| Formula | Space group | Case | lab value | Method | Remark | Result |
|---|---|---|---|---|---|---|
| La3SnO2 | I4/mmm | P substituting for O, 1 in 10 | - | PBEsol | - | substitution energy E_sub 4.8 eV |
| MgRuNiAl | F-43m | (110) surface, 12.6 Å film | - | PBEsol | doubtful | average DOS within approximately ±0.2 eV of the Fermi level 0.681 states/eV per atom |
| YScAu2Ga2 | - | (11-20) thin film, with a thickness of about 9 Å | - | BEEF-vdW | - | average DOS within approximately ±0.2 eV of the Fermi level 0.637 states/eV per atom |
| tetragonal ordered KTa0.5Nb0.5O3 | I4mm | - | - | MACE-MPA-0 (machine-learned potential) | - | volume per atom 13 Å3/atom |
| HfZr2Ti2N5 | Immm | (010) surface, 8.9 Å film | - | PBEsol | - | electron work function 2.5 eV |
| cubic TaNi2Ga | Fm-3m | (110) slab, film 10.4 angstroms in thickness | - | LDA | - | average DOS within approximately ±0.2 eV of the Fermi level 0.698 states/eV per atom |
| orthorhombic Ca3Zn | Cmcm | neutral Zn self-interstitial, 24 atoms per supercell | - | r2SCAN+D3(BJ) | - | average DOS within approximately ±0.4 eV of the Fermi level 0.913 states/eV per atom |
| monoclinic SrSb2 | P2_1/m | - | a = 4.887, b = 4.28, c = 9.177 Å (experimental cell quoted from ICSD entry 52307, on the paper's own axes) | r2SCAN | - | lattice constant a 4.954 Å; b lattice parameter 4.307 Å; c-axis lattice parameter 9.327 Å; theoretical density 5.618 g cm⁻³; average nearest-neighbor distance ⟨d_NN⟩ 3.083 Å; β (conventional cell) 100.4 ° |
| monoclinic In4GaAlN3As3 | Cm | - | - | r2SCAN | - | volume per atom 20 Å3/atom |
| rhombohedral In3Al2N2P3 | R3m | (11-20) slab, film 3.8 angstroms in thickness | - | r2SCAN | - | specific surface energy 0.7 J m-2 |
| CoSb2O3Br2 | - | Sb-site Pb in a sheet, dopant: Pb, 25% | - | rev-vdW-DF2 | not the ground state | total spin magnetic moment of the cell 7 Bohr magnetons; highest spin magnetic moment among all atomic sites 2.676 Bohr magnetons |
| LaYAgCu | - | (110) film, about 8 Å thick | - | HSE12s | - | calculated band gap E_g 0.0 eV |
| tetragonal lanthanum vanadate (LaVO4) | P4/nbm | (100) slab, film 11.5 angstroms in thickness | - | HSE06 | - | average nearest-neighbor distance ⟨d_NN⟩ 1.833 Å; height difference between the highest and lowest nuclei in the film 10.49 Å; smallest interatomic separation 1.677 Å |
| tetragonal Co2AgCu | I4/mmm | - | - | r2SCAN | - | volume per atom 13 Å3/atom |
| orthorhombic AgBi3O4Br2 | Amm2 | Bi-site Pb (site 2 of 3), 1 out of 9 | - | PBEsol | doubtful: it relaxed to a cell whose proportions differ from the given one's by over 8% | total spin magnetic moment of the cell 1 Bohr magnetons; highest spin magnetic moment among all atomic sites 0.389 Bohr magnetons |
| rhombohedral Sr2PtAl | R3m | (11-20) slab, film 8.7 angstroms in thickness | - | PBEsol | doubtful | average DOS within approximately ±0.2 eV of the Fermi level 0.728 states/eV per atom |
| Mn2Ge | P63/mmc | Ag substituting for Mn (11-fold site), 25% Ag | - | HSE06 | - | average DOS within approximately ±0.4 eV of the Fermi level 0.311 states/eV per atom; spin polarization around the Fermi energy -11.42 %; total spin magnetic moment of the cell 12.89 Bohr magnetons; highest spin magnetic moment among all atomic sites 4.455 Bohr magnetons |
| Cu2SnTe3 | Imm2 | (010) surface, 12.9 Å film | - | MS-B86bl | doubtful | electron work function 4.4 eV |
| tetragonal Sr4Mg3Al | P4/mmm | neutral vacancy on the Sr sublattice (8-fold site), 32 atoms per supercell, pure elements as reference | - | PET-MAD-S 1.6 (machine-learned potential) | - | energy of formation 1.3 eV |
| trigonal ZrNbCGe | P-3m1 | neutral Nb-on-Ge antisite, 32 atoms per supercell, pure elements as reference | - | HSE06 | doubtful: it includes the strain energy of another functional's geometry | energy of formation 2.9 eV |
| FeRh4 | I4/mmm | - | - | PBEsol+DMFT | not the ground state | largest screened d-shell local moment in the paramagnetic phase 2.345 Bohr magnetons; highest instantaneous on-site magnetic moment of the d electrons 2.715 Bohr magnetons |
| monoclinic Sc4Ir2CoNi | C2/m | - | - | r2SCAN | - | calculated band gap E_g 0.0 eV |
| monoclinic ordered BaScAuTe0.5Se2.5 | Pm | - | - | PBEsol | - | E_form -1.3 eV atom⁻¹ |
| hexagonal KVSe2 | P6_3/mmc | - | - | r2SCAN | - | calculated band gap E_g 0.4 eV |